Calculated properties

We ran PBE on monoclinic GaSc₂AlB₂N₆ (Cm, No. 8) and found that its mass density is 3.846 g/cm3, its avg. NN distance r_NN is 1.734 Å, its unit-cell edge length a is 10.60 Å, its cell parameter along the b axis is 2.978 Å, its c-axis lattice parameter is 8.114 Å and its lattice angle β of the conventional cell is 99.69 deg.
We ran LAK on a N_C center (next to 4 Si) in trigonal GeSi₂C₂Sn (P3m1, No. 156) (1 out of 8) (remark: doubtful: it includes the strain energy of another functional's geometry) and found that its ΔE_sub is -1.09 eV.
We ran PBE on the (001) surface of W4GaS8 (F-43m) (14.7 Å film) and found that its surface energy per unit area is 0.39 J/m^2.
When the (11-20) surface of NaBiSSe (R3m) (8.3 Å film) is calculated with revPBE, the ionisation energy is 4.81 eV.
We ran PBE+D3(BJ) on an atomically thin sheet of rhombohedral ScSbSeTe₂ (R3m, No. 160) (thickness of 2 layers) (remark: doubtful) and found that its density of states within about 0.2 eV of the Fermi energy is 0.226 states/eV per atom.
When a Ni_Co center in monoclinic H₄CoO₂Cl₂ (C2/m, No. 12) (1 out of 4) is calculated with WC (remark: doubtful: it includes the strain energy of another functional's geometry), the ΔE_sub is -0.07 eV.
When a Pt_Os center in hexagonal osmium (Os) (P6₃/mmc, No. 194) (1 out of 36) is calculated with r2SCAN, the ΔE_sub is 0.38 eV.
We ran PBEsol on the (110) surface of CsCl-type CsI (Pm-3m) (15.9 Å film) and found that its ionisation energy is 4.96 eV. In experiments on CsI (Pm-3m), the ionisation energy is 6.4 eV (photoemission threshold).
We ran PBEsol on the (001) surface of CoNi4 (C2/m) (5.2 Å film) and found that its avg. NN distance r_NN is 2.380 Å, its slab thickness between the outermost nuclei is 3.982 Å and its shortest nearest-neighbor distance is 2.367 Å.
We ran HSE06 on InGaTe5 (I-4) (remark: doubtful: it includes the strain energy of another functional's geometry) and found that its mixing energy relative to Ga₂Te₅ and In₂Te₅ in the I4/m structure is 5.040 meV per atom.
We ran PBEsol on a Pb_Li center (site 1 of 2) in rhombohedral Li₂TaNbO₆ (R3, No. 146) (1 out of 8) and found that its unit-cell edge length a is 5.283 Å, its c-axis lattice parameter is 13.76 Å, its ⟨d⟩ from the doped site to its 6 NNs is 2.501 Å and its ΔV_atom/V_atom is 5.676 %.
We ran PET-OMAD-S (machine-learned potential) on B1 scandium nitride and found that its atomic volume is 11.1 A^3/atom. Measurements on it find a volume of 11.46 Å³/atom (diffraction).
When a (110)-oriented tetragonal TeSe surface (P4/mmm, No. 123) (t_film = 17.2 Å) is calculated with WC (remark: doubtful: it includes the strain energy of another functional's geometry), the surface energy per unit area is 0.23 J/m^2.
We ran HSE06@PBE on rhombohedral In₂TeSe (R3m, No. 160) (remark: doubtful: the gap is so narrow that the bands may be crossed or inverted) and found that its computed band-gap energy is 0.12 eV.
When cubic Al₃BP₄ (P4̄3m, No. 215) is calculated with SevenNet-l3i5+D3(BJ) (machine-learned potential), the atomic volume is 17.2 A^3/atom.
When monoclinic chromium(II) fluoride (CrF₂) (P2₁/c, No. 14) is calculated with CHGNet 0.3.0 (machine-learned potential), the atomic volume is 13.7 A^3/atom. As measured, CrF2 (P21/c) has a volume of 12.96 Å³/atom (diffraction).
We ran r2SCAN on a (100)-oriented orthorhombic Sn₂SiGe₃ surface (Imm2, No. 44) (H-terminated 8.3 Å slab) and found that its electron affinity χ is 3.84 eV.
When monoclinic nickel ditelluride (NiTe₂) (C2/m, No. 12) is calculated with optB88-vdW, the computed band-gap energy is 0.00 eV. Experimentally, NiTe2 (P-3m1) has a band gap of 0 eV (a metal, no gap).
When trigonal Al₂NAs (P3m1, No. 156) is calculated with r2SCAN, the atomic volume is 15.9 A^3/atom.
We ran HSE06@PBE on the (111) surface of C (Fd-3m) (10.3 Å film, hydrogen-capped) and found that its ionisation energy is 4.17 eV.
We ran HSE06@PBE on a neutral V_S center (site 2 of 5) in trigonal Mg₆S₅Se (P3m1, No. 156) (36-atom simulation cell) and found that its computed largest energy gap near the Fermi level is 2.617 eV and its computed gap between the highest occupied and lowest unoccupied levels is 2.617 eV.
When a (010)-oriented monoclinic Al₂B₃P₅ surface (Cm, No. 8) (t_film = 3.4 Å) is calculated with LDA, the computed E_g (direct) is 1.601 eV.
When an Al_Si center (site 1 of 2) in tetragonal ScSi₂TaO₈ (I4̄m2, No. 119) (x_Al = 16.7%) is calculated with LDA (remark: doubtful: the moment doesn't fit the electron count, so bands are partly filled on this k-mesh), the net spin magnetic moment per cell is 0.744 μB and the maximum site-projected spin moment is 0.095 μB.
We ran WC on a Zr_Nb center in trigonal HfTaNbC₃ (P3m1, No. 156) (1 out of 4) (remark: doubtful: it includes the strain energy of another functional's geometry) and found that its ΔE_sub is -0.73 eV.
We ran rev-vdW-DF2 on a Br_S center (site 2 of 3) in trigonal ZrTi₂S₆ (P3̄m1, No. 164) (x_Br = 16.7%) (remark: doubtful) and found that its net spin magnetic moment per cell is 0.241 μB and its maximum site-projected spin moment is 0.117 μB.
We ran LDA on a (100)-oriented tetragonal Si₄C surface (I4̄m2, No. 119) (t_film = 5.3 Å) and found that its computed band-gap energy is 0.00 eV. Experiment gives Si0.8C0.2 (alloy, amorphous) a band gap of 2.0 eV (film, plasma-deposited from SiH4 and C2H4).
When an atomically thin sheet of orthorhombic tungsten ditelluride (1-layer) is calculated with PBE+D3(BJ), the WF is 4.34 eV. In the lab, WTe2 (Pmn21) shows a work function of 4.9 eV ((001) face, laser ARPES).
When rhombohedral Cd₂AsCl (R3m, No. 160) is calculated with PBEsol (remark: doubtful), the modulus of rigidity (Hill average) is 9.30 GPa, the VRH-averaged elastic modulus E is 25.49 GPa, the elastic stiffness constant C11 is 68.05 GPa, the elastic stiffness constant C12 is 42.99 GPa, the elastic stiffness constant C13 is 17.00 GPa and the elastic stiffness constant C33 is 35.20 GPa.
We ran PBEsol on a neutral V_Ge center in monoclinic GeSi₇ (Pm, No. 6) (32-atom simulation cell, Ge-rich chemical potentials) (remark: doubtful) and found that its formation enthalpy is 3.32 eV.
We ran r2SCAN+rVV10 on a (110)-oriented tetragonal Cd₂SSe surface (P4/mmm, No. 123) (t_film = 13.8 Å) (remark: doubtful: it includes the strain energy of another functional's geometry) and found that its surface energy per unit area is 0.48 J/m^2.
We ran PBE+D3(BJ) on an As_Te center (6-fold site) in rhombohedral InSbSTe₂ (R3m, No. 160) (1 out of 14) and found that its ΔE_sub is 0.77 eV.
When a neutral Si vacancy (next to 3 Ge, 2 Si and 5 W) in W3GeSi5 (Fmm2) (27-atom cell) is calculated with r2SCAN, the average outward movement of the atoms coordinating the defect site is -0.014 Å and the displacement d_max of the most displaced host atom is 0.194 Å.